DFT results

| compound | symmetry | theory | remark | cell volume per atom [Å^3/atom] | experiment |
|---|---|---|---|---|---|
| Cs2AgCl | Cmcm | r2SCAN meta-GGA | - | 44.7 | - |
| Sn$_2$RhCa | No. 11 | DFT (PBEsol) | - | 21.7 | - |
| AlScY$_2$O$_6$ | No. 14 | r2SCAN meta-GGA | - | 11.2 | - |
| Cu$_8$As | No. 139 | DFT (PBEsol) | - | 11.8 | - |
| CdCu$_2$GeS$_4$ | No. 121 | r2SCAN meta-GGA | - | 19.8 | CdCu2GeS4 (Pmn21): volume = 19.85 Å³/atom (diffraction) |
| MgPb3S4 | R-3m | DFT (PBEsol) | - | 23.6 | - |
| Sn$_2$Ga$_3$CoLa$_3$ | No. 189 | DFT (PBEsol) | - | 23.4 | - |
| La4AlInO | I4mm | DFT (PBEsol) | - | 28.1 | - |
| CdMgSSe | No. 8 | PET-OMAD-S (machine-learned potential) | - | 25.3 | - |
| GaCa$_2$GeAs | No. 11 | DFT-LDA | - | 24.3 | - |
| Pt6SiGe | I-42m | DFT (PBEsol) | - | 14.8 | - |
| Sr$_3$SiO | No. 62 | r²SCAN+D4 | - | 25.5 | volume = 25.54 Å³/atom (diffraction) |
| Ni$_6$Rh$_3$VTa$_2$ | No. 12 | r2SCAN meta-GGA | - | 12.5 | - |
| Sn$_2$In$_3$AlMn$_6$Zr | No. 187 | DFT (PBEsol) | - | 16.2 | - |
| Al$_3$In$_2$PAs$_4$ | No. 8 | r2SCAN meta-GGA | - | 24.4 | - |
| NiCo$_4$ | No. 87 | r2SCAN meta-GGA | - | 10.7 | - |
| Ca$_4$H$_3$F$_5$ | No. 6 | HSE06 hybrid DFT | - | 12.3 | - |
| Ca$_2$NH | No. 227 | MS2 | - | 15.8 | volume = 16.28 Å³/atom (293 K, diffraction) |
| In$_2$RhBa | No. 63 | DFT (PBEsol) | - | 25.1 | - |
| Ru$_3$MoSi$_2$ | No. 123 | DFT (PBEsol) | - | 12.9 | - |
| Ta2VNi6Zn3 | Cmmm | PET-OMat-S (machine-learned potential) | - | 12.8 | - |
| Hg$_4$BeS$_5$ | No. 82 | DFT (PBEsol) | - | 22.6 | - |
| Fr2ScInCl6 | Fm-3m | HSE06 hybrid DFT | - | 34.6 | - |
| Zr$_2$Hf$_2$Se$_3$STe$_4$ | No. 8 | rev-vdW-DF2 | - | 26.9 | - |
| Ti4CoNi3Si4 | Pm | r2SCAN meta-GGA | - | 12.9 | - |
| Cs₄ZnCd₃As₄ | I4̄2m | DFT (PBEsol) | - | 29.9 | - |
| K2SCl4Br2 | I4/m | DFT (PBEsol) | - | 26.5 | - |
| PtCoReV | No. 10 | DFT (PBEsol) | doubtful: it relaxed to a cell whose proportions differ from the given one's by over 8% | 12.9 | - |
| Cu$_2$NiRh | No. 166 | PET-OMat-S (machine-learned potential) | - | 12.3 | - |
| FeNiPt | Cmcm | DFT (PBEsol) | - | 12.5 | - |
| CaRbCl$_3$ | No. 127 | DFT (PBEsol) | - | 29.2 | - |
| Hf1 S6 Sn1 Ti1 | Cm, no. 8 | HSE06+D3 | - | 22.0 | - |